Computed values

formula  space group  system  theory  result  experiment
Hg2CdCl4  C2/m, No. 12  -  the Bethe-Salpeter equation (on r2SCAN's bands)  total oscillator strength of the first bright exciton 5.32 per nm³; height of the lowest singlet exciton above the lowest triplet 340.0 meV; best-polarised oscillator strength of the first bright exciton 16.0 per nm³; binding energy of the lowest singlet exciton by the Bethe-Salpeter equation 0.575 eV; height of the first bright exciton above the lowest singlet 289 meV  -
MgSnSb2  P-4m2, No. 115  -  DFT (r2SCAN)  magnetic moment 0.00 μB per atom  -
ThRhP  P63/mmc, No. 194  element: Rh  r2SCAN, with a core hole  mean Rh 3d5/2 binding energy with a core hole 307.32 eV; range of the Rh 3d5/2 binding energies over the sites 0.00 eV  -
LuCI  C2/m, No. 12  -  r2SCAN+rVV10  magnetic moment 0.00 μB per atom  -
ullmannite-type NiSbSe  -  -  DFT (r2SCAN)  volume 18.9 Å³ per atom  volume 18.79 Å³/atom (diffraction)
Ca2Ge3  P4/mbm, No. 127  -  DFT (r2SCAN)  calculated band gap 0.00 eV  -
Y2Se  P-3m1, No. 164  -  DFT (r2SCAN)  formation energy -1.35 eV per atom  -
Ag2TeO3  P21/c, No. 14  -  r2SCAN+rVV10  volume 14.7 Å³ per atom  volume 15.13 Å³/atom (diffraction)
Sr2RhIr3  R-3m, No. 166  -  DFT (PBEsol)  volume 18.5 Å³ per atom  -
Zr2GeTe2  R-3m, No. 166  -  r2SCAN+rVV10  exfoliation energy 25.3 meV/Å²  -
Ir2CoAl  Fm-3m  -  DFT (r2SCAN)  volume 13.2 Å³ per atom  -
Ta2MoS6  P-62m, No. 189  -  DFT (r2SCAN)  formation energy -1.10 eV per atom  -
Cs2AuF  Cmcm, No. 63  -  r2SCAN+rVV10  density 6.12 g/cm³; energy above competing phases 24 meV/atom; cohesive energy 3.16 eV/atom  -
La3PdAl3Ge2  P-62m, No. 189  -  DFT (r2SCAN)  density 6.05 g/cm³; cohesive energy 4.63 eV/atom; states at Fermi level 0.457 per eV per atom  -
NbP5O15  P1, No. 1  -  DFT (r2SCAN)  volume 13.7 Å³ per atom  -
Bi4Cl3F  Cm  -  r2SCAN+D4  frequency of ²⁰⁹Bi's highest NQR line 302.2 MHz  -